DFT results

HSE06 hybrid DFT run on beta-magnesium molybdate (space group C2/m), under uniaxial strain of +3% in the [100] direction finished: lattice constant a = 10.60 Å, cell length b = 9.190 Å, length of lattice vector c = 6.996 Å, density ρ = 3.756 g/cm3, mean nearest-neighbor separation = 1.802 Å, minimum distance from Mo to its nearest neighbors = 1.726 Å
r2SCAN meta-GGA run on D022 VPd3 (space group I4/mmm) finished: lattice constant a = 3.856 Å, length of lattice vector c = 7.784 Å, density ρ = 10.62 g/cm3, mean nearest-neighbor separation = 2.726 Å [experimental value: a = 3.847, c = 7.753 Å (diffraction)]
r2SCAN+rVV10 run on C2BiO3 (space group C2/m) finished: lattice constant a = 9.606 Å, cell length b = 7.897 Å, length of lattice vector c = 4.302 Å, density ρ = 5.745 g/cm3, mean nearest-neighbor separation = 1.545 Å, β (conventional cell) = 95.46 degrees
r2SCAN meta-GGA run on Ir2Co3PtAl2 (space group Pmmm), under biaxial strain of +0.5% in the (001) plane finished: lattice constant a = 3.727 Å, cell length b = 3.728 Å, length of lattice vector c = 7.608 Å, density ρ = 12.73 g/cm3, mean nearest-neighbor separation = 2.610 Å, minimum distance from Ir to its nearest neighbors = 2.592 Å
r2SCAN meta-GGA run on ordered Y3Ru2Zn0.5Cd0.5 (space group P4/mmm), at 2 GPa finished: lattice constant a = 3.414 Å, length of lattice vector c = 42.67 Å, density ρ = 7.449 g/cm3, mean nearest-neighbor separation = 2.948 Å, minimum distance from Ru to its nearest neighbors = 2.886 Å, longest center-to-vertex distance in the Ru coordination polyhedron = 2.972 Å
r2SCAN meta-GGA run on ordered Cs0.5Rb0.25K0.25CdP (space group C2/m), under biaxial strain of -1% in the (010) plane finished: lattice constant a = 22.96 Å, cell length b = 4.444 Å, length of lattice vector c = 7.583 Å, density ρ = 4.383 g/cm3, mean nearest-neighbor separation = 2.920 Å, minimum distance from Cd to its nearest neighbors = 2.531 Å
r2SCAN+D3(BJ) run on C12H8N2Te4 (space group P-1), +2% biaxial strain in the (001) plane finished: lattice constant a = 3.531 Å, cell length b = 9.551 Å, length of lattice vector c = 10.43 Å, density ρ = 3.333 g/cm3, mean nearest-neighbor separation = 1.344 Å, minimum distance from Te to its nearest neighbors = 1.702 Å
r2SCAN meta-GGA run on Hf2CoSi2 (space group C2/m), under biaxial strain of +1.5% in the (001) plane finished: lattice constant a = 9.893 Å, cell length b = 3.902 Å, length of lattice vector c = 9.277 Å, density ρ = 10.03 g/cm3, mean nearest-neighbor separation = 2.445 Å, minimum distance from Hf to its nearest neighbors = 2.659 Å